DFT results

HSE run on magnesium nickel iron oxide MgNiFe4O8 (R3m), -2.4% (0001) biaxial strain (remark: not the ground state) finished: maximum atom-resolved spin moment = 4.224 μB
r²SCAN run on rubidium manganese fluoride RbMn2F5 (Imma) finished: maximum atom-resolved spin moment = 4.600 μB
r²SCAN run on Sr2HfFeO6 (Fm-3m), -0.8% biaxial strain in the (001) plane finished: maximum atom-resolved spin moment = 1.731 μB, mean in-plane stress σ_∥ (positive = tensile) = -3.792 GPa
GGA-PBEsol run on sodium chromium selenide NaCrSe2 (R-3m), [0001], [1-100] shear strain component = +3% finished: maximum atom-resolved spin moment = 2.793 μB, energy difference ΔE with respect to the unstrained lattice = 1.604 meV per atom, σ_shear = 0.872 GPa; vs experiment: unstrained NaCrSe2 (R-3m): ordered moment 2.36 μB (for Cr, powder neutron diffraction)
GGA-PBE run on TaVS5 (Pm), at 0.5 GPa (remark: doubtful) finished: maximum atom-resolved spin moment = 0.362 μB
GGA-PBE run on BaCo2AsPO8 (R3) finished: maximum atom-resolved spin moment = 2.587 μB
GGA-PBEsol run on FeVO4 (Cmcm) finished: maximum atom-resolved spin moment = 3.844 μB; vs experiment: FeVO4 (P-1): ordered moment 4.51 μB (for Fe, the largest of three sites, along the ellipse's major axis, at 2 K, by neutron diffraction)
HSE03 run on barium manganese mercury sulfide Ba2MnHgS4 (P4/mmm), ↑↓↑↓ spin stacking of (100) planes finished: maximum atom-resolved spin moment = 4.106 μB
PBE+U run on NaYCrO4 (Pbcm) finished: maximum atom-resolved spin moment = 2.090 μB
r²SCAN run on iron zinc oxide Fe6ZnO8 (Fm-3m) finished: maximum atom-resolved spin moment = 3.450 μB
PBE+U run on Li3Fe4ZnO8 (P-1) finished: maximum atom-resolved spin moment = 4.270 μB
GGA-PBEsol run on Pb2TiTaO6 (P4/mmm), +0.8% uniaxial strain along [110] (remark: doubtful) finished: maximum atom-resolved spin moment = 0.001 μB